crystal  symmetry  experiment  theory  result
calcium thioaluminate  #82  CaAl2S4 (Fddd): optical gap 4.83 eV (at 13 K, by optical absorption, on a single crystal)  GGA-PBE  calculated lowest direct bandgap 3.95 eV
Na2FeSe2  #72  -  r2SCAN meta-GGA  calculated density 3.75 g/cm³; energy relative to competing phases -13 meV per atom; crystal binding energy relative to isolated atoms 3.35 eV atom⁻¹
KLiBeF4  #173  -  GGA-PBE  V/N 14 Å³/atom
tetragonal bismuth oxychloride  #129  volume 18.49 Å³/atom (293 K, diffraction)  rev-vdW-DF2  V/N 19 Å³/atom
NaCaPt2Cd  #59  -  r2SCAN meta-GGA  E_f -0.6 eV atom⁻¹
LiCuFe4O8  #160  -  r2SCAN meta-GGA  V/N 10 Å³/atom
Nb3Cl7  #8  Nb3Cl7 (Cmce): volume 22.77 Å³/atom (diffraction)  r2SCAN+rVV10  V/N 24 Å³/atom
ordered Mg0.3Zn0.7Te  #115  -  GGA-PBEsol  E_f -0.5 eV atom⁻¹
Mo4O9  #156  -  r2SCAN+rVV10  V/N 16 Å³/atom
KLaMo2O8  I-4  -  r2SCAN meta-GGA  bulk elastic modulus 73 GPa
Lu2NiMnO6  P21/c  saturation moment per atom 0.52 μB (2.5 K, magnetometry)  r2SCAN meta-GGA  largest site-resolved magnetic moment 2.56 Bohr magnetons; saturation magnetic polarisation Js 0.00 T; energy change from FM to the most stable non-FM ordering -1 meV per magnetic atom
Ni2AlSi3  Pn-3m  -  r2SCAN meta-GGA  E_f -0.5 eV atom⁻¹